First-principles data

[r2SCAN] wurtzite GaN in P63mc, spin-paired calculation: average volume per atom = 11.4 Å3/atom; vs experimental value: GaN (P63mc): volume = 11.52 Å³/atom (diffraction)
[r2SCAN+rVV10] copper molybdenum bromide Cu2MoBr6 in R-3: average volume per atom = 25.4 Å3/atom
[r2SCAN] thallium copper zirconium selenide TlCuZrSe3 in Cmcm: average volume per atom = 24.1 Å3/atom
[r2SCAN] olivine-type LiScSiO4: average volume per atom = 10.7 Å3/atom; vs experimental value: volume = 10.70 Å³/atom (diffraction)
[r2SCAN] HeTi6Cr6As6 in Amm2, no spin: average volume per atom = 13.6 Å3/atom
[r2SCAN] intermetallic HfMnFe4 in F-43m: average volume per atom = 13.3 Å3/atom
[PBEsol] hafnium copper silicide Hf3Cu4Si2 in P-62m: average volume per atom = 14.7 Å3/atom
[r2SCAN] Cu2SnSe2S in Cc, no spin: average volume per atom = 22.1 Å3/atom
[r2SCAN] hafnium tungsten oxide HfWO4 in P-1: average volume per atom = 11.6 Å3/atom
[r2SCAN] LiNbWO6 in P-421m: average volume per atom = 11.3 Å3/atom; vs experimental value: volume = 11.29 Å³/atom (diffraction)
[HSE06+D3] Cu2GaAlTe4 in I-4: average volume per atom = 26.3 Å3/atom
[r2SCAN] intermetallic Ba6IrPd2 in Pnnm: average volume per atom = 44.2 Å3/atom
[r2SCAN+rVV10] magnesium boride MgB7 in Imma: average volume per atom = 7.8 Å3/atom; vs experimental value: volume = 7.95 Å³/atom (293 K, diffraction)
[r2SCAN] intermetallic Sr2Zn3 in Cmcm: average volume per atom = 27.7 Å3/atom
[r2SCAN+rVV10] zinc gold aluminum sulfide Zn2AuAlS4 in I-42m: average volume per atom = 19.9 Å3/atom
[r2SCAN+rVV10] ordered Sn0.5Ge0.5Se in R3m: average volume per atom = 25.1 Å3/atom
[r2SCANh] Be8Sn8BiAs12P3 in C2: average volume per atom = 22.1 Å3/atom
[r2SCAN] intermetallic Mn5Co3 in P4/mmm: average volume per atom = 12.2 Å3/atom
[r2SCAN] intermetallic Ti2IrAl3 in P63/mmc, spin-paired calculation: average volume per atom = 15.4 Å3/atom
[r2SCAN+rVV10] La3GaO6 in Cmc21: average volume per atom = 15.7 Å3/atom
[r2SCAN+rVV10] Ag8Hg3Sn4TaSe16 in P1: average volume per atom = 27.1 Å3/atom
[HSE06] manganese chromium rhodium oxide Mn16Cr7RhO32 in P-1: average volume per atom = 10.9 Å3/atom
[r2SCAN+rVV10] Sc3Si6N11 in P4bm: average volume per atom = 11.2 Å3/atom
[r2SCAN+rVV10] magnesium mercury selenide MgHg2Se3 in Imm2: average volume per atom = 27.9 Å3/atom